SnPbSr₂ (Amm2) (species: N2, one step: N2) was studied in DFT (r2SCAN), where its energy liberated on incorporation of N₂ equals 0.71 eV per molecule and its gravimetric N₂ uptake in the first step equals 3.7 %.
Within DFT (r2SCAN), ZnAg₂Tc (Fm3̄m) is found to have a ΔH_f of 0.47 eV per atom.
Mo₂Sb₃P₂ (P1) was studied in r2SCAN+rVV10, where its cell volume per atom equals 21.6 Å³/atom.
The (001) surface of Ni2Pd2Cu (I4/mmm) was studied in DFT (r2SCAN), where its surface energy equals 1.76 J m-2.
rhenium dinitride (P2₁/c) was studied in DFT (PBEsol), where its cell volume per atom equals 8.8 Å³/atom.
Within DFT (r2SCAN), IrMnHf₂ (Fm3̄m) is found to have a G of 104 GPa and an elastic modulus of 265 GPa.
Within rev-vdW-DF2, B₆C₂F₁₂ (R3̄) is found to have an E_latt of 68.5 kJ mol⁻¹.
Within DFT (r2SCAN), half-Heusler PtGdSb is found to have a cell volume per atom of 24.3 Å³/atom.
MgCa₄O₅ (C2/m) was studied in r2SCAN+U, where its theoretical density equals 3.40 g cm⁻³.
RuFe₃ZrSc (R3m) (double counting: fixed, bands: r2scan, kelvin: 600) was studied in r2SCAN+DMFT at 600 K with a fixed double counting, where its magnetic-ion share of the DMFT DOS at the gap edge where that share is smaller (0 if gapless or if a wide band sets the gap) equals 0.00 %.
When Cs4SiTe4 (P-43n) is measured, the volume is 47.64 Å³/atom (293 K, diffraction). Within DFT (r2SCAN), Cs₄SiTe₄ (P4̄3n) is found to have a cell volume per atom of 49.3 Å³/atom.
Ti₃GaO₆ (P1) was studied in r2SCAN+U, where its cell volume per atom equals 12.2 Å³/atom.
Within r2SCAN+U, Cr₂Si₅O₁₂ (C2) is found to have a cell volume per atom of 13.2 Å³/atom.
Fe₂TmTe₄ (P3̄m1) was studied in DFT (r2SCAN), where its theoretical density equals 5.86 g cm⁻³, its formation energy with respect to competing phases equals 119 meV/atom and its electronic density of states at the Fermi level N(E_F) equals 0.19 per eV per atom.
GaZn₂Sc (Cm) was studied in DFT (r2SCAN), where its ΔH_f equals -0.39 eV per atom.
Pt₃NbSi (P4/nmm) (compare: mixture) was studied in DFT (PBEsol), where its volume V from the PBE functional revised for solids (PBEsol) equals 15.48 Å³/atom and its E_f (PBEsol) equals -0.742 eV per atom.
Within DFT (r2SCAN), the GaMn₂ScGe(001) surface (I4mm) is found to have a surface energy of 1.45 J m-2.
ZrTaV2Se6 (P3) was studied in r2SCAN+rVV10, where its cell volume per atom equals 20.9 Å³/atom.
Within r2SCAN+U, V₂MgCuO₆ (Amm2) is found to have a calculated band-gap energy of 0.44 eV.
Zr₂CuN₃ (Pnma) (ISPIN = 1) was studied in DFT (r2SCAN), where its ΔH_f equals -1.32 eV per atom.
BaSiBi (C2/m) was studied in DFT (r2SCAN), where its theoretical density equals 6.12 g cm⁻³, its formation energy with respect to competing phases equals 178 meV/atom, its atomization energy per atom equals 3.55 eV per atom and its electronic density of states at the Fermi level N(E_F) equals 0.12 per eV per atom.
Within DFT (r2SCAN), YCo5 (P6/mmm) is found to have a ΔH_f of -0.07 eV per atom.
In experiments on Fe2O3 (hematite, R-3c), the Curie-Weiss temperature is -2000 K. Within HSE06 fit to orders, ferric oxide (P1̄) (transition: Curie) is found to have a T_C^MFA (HSE06 total-energy mapping) of 1092 K, a Curie-Weiss temperature from HSE06 energy mapping of -1074 K, a magnon bandwidth W from a fit to HSE06 energies of magnetic configurations of 150 meV and a D_sw (HSE06 energy mapping) of 824 meV Å².
Within DFT (r2SCAN), the Ti₄HfN(113̄) surface (C2/c) is found to have a vacuum work function of 3.44 eV.